formula, space group, case, theory, result, lab value
SrIrBe, P4/nmm, -, vdW-DF3-opt2, magnetic moment per atom 0.00 μB/atom, -
tetragonal Ga2MgSiN4, I-42m, -, a fit to the RPA's screening (on r2SCAN's bands), reciprocal screening length 1.42 Å⁻¹, -
orthorhombic AlSe4Cl4, Pca21, -, hybrid DFT (HSE06), calculated bandgap 1.96 eV, -
tetragonal ordered Mg0.5Hg0.5SiP2, I-4, -, "r2SCANh, of the electrons alone, at long wavelengths", birefringence 0.070; refractive index 3.024, -
Ag2HgGeSe4, Pmn21, -, hybrid DFT (HSE06), calculated smallest valence-to-conduction band separation at the same k-point 0.59 eV; mass density 6.24 g cm⁻³; ΔE vs. competing phases -14 meV/atom, -
cubic hafnium dodecaboride (HfB12), Fm-3m, -, DFT (r2SCAN), volume per atom 7.7 Å3/atom, -
MgCuSb, Pnma, (201) surface, DFT (r2SCAN), electron work function 3.72 eV, -
tetragonal Sn3AgK, I4mm, -, DFT (r2SCAN), mass density 5.81 g cm⁻³; ΔE vs. competing phases 11 meV/atom; energy of cohesion 2.84 eV atom⁻¹; electronic density of states at the Fermi level N(EF) 0.35 per eV per atom, -
rhombohedral Bi8Te3, R-3m, -, r2SCAN+D4, G 18 GPa; Young modulus 45 GPa, -
tetragonal Bi3Y4Te, I4/mmm, -, "r2SCAN, for the best-conducting or the mean polarisation", lowest plasmon excitation energy (polarization-averaged or polarized along the best-conducting direction) 0.87 eV, -
orthorhombic Al2SeO6, Pnnm, -, hybrid DFT (HSE06), E_form -1.96 eV atom⁻¹, -
cubic ordered In0.75Ga0.25Sb, P-43m, -, "Meep, on r2SCAN", 193 nm extinction ratio as a wire-grid polarizer 8.4 dB; WGP transmittance at 193 nm 28 %, -
orthorhombic iron disilicide (FeSi2), Cmce, -, DFT (r2SCAN), volume per atom 12.2 Å3/atom, volume = 12.54 Å³/atom (diffraction)
trigonal MgGeTeO6, P-31c, -, hybrid DFT (HSE06), magnetic moment per atom 0.00 μB/atom, -
hexagonal indium monosulfide (InS), P63/mmc, -, "AMSET without the carriers' screening of phonons (r2SCAN's bands fitted to HSE06's, with spin-orbit coupling)", n-type carrier mobility at 600 K computed with AMSET 128 cm2/V·s; maximum n-type power factor at 600 K (AMSET) 5.2 μW/(cm K²); AMSET thermopower at n = 10¹⁹ cm⁻³ and T = 600 K -186 μV K⁻¹; peak dimensionless figure of merit for electron carriers at 600 K with an assumed phonon thermal conductivity κph 0.25; second-best-axis μn at 600 K computed with AMSET 116 cm2/V·s; polar optical phonon scattering rate of electrons in the pure crystal at 600 K 65.4 per ps, -
MgHgGe2P4, I-4, -, DFT (r2SCAN), bulk modulus K 73 GPa, -
InSbSe4, P2/m, -, r2SCAN+rVV10, bulk modulus K 33 GPa, -
orthorhombic ZnBa2S3, Pnma, -, r2SCAN+rVV10, E_form -1.98 eV atom⁻¹, -
AgCuHgSiSe4, I-4, -, HSE06+D3, magnetic moment per atom 0.00 μB/atom, -
tetragonal SnIn2ZnP4, I-42m, -, r2SCAN+rVV10, G 38 GPa; Young modulus 97 GPa, -
orthorhombic HgPbS, Cmme, -, r2SCAN+rVV10, mass density 9.24 g cm⁻³; ΔE vs. competing phases 51 meV/atom; energy of cohesion 2.70 eV atom⁻¹; electronic density of states at the Fermi level N(EF) 0.09 per eV per atom, -
monoclinic Fe2Ba2LiN3, C2/c, -, DFT (r2SCAN), magnetic moment per atom 0.00 μB/atom, -
orthorhombic Mn2Ag3Ba4O4Se4, Ibam, -, PBEsol+DMFT at 600 K, relative change in resistivity for a tenfold reduction in the assumed scattering rate 78 %, -
La3AgO, Cmcm, (021) surface, r2SCAN+rVV10, electron work function 3.15 eV, -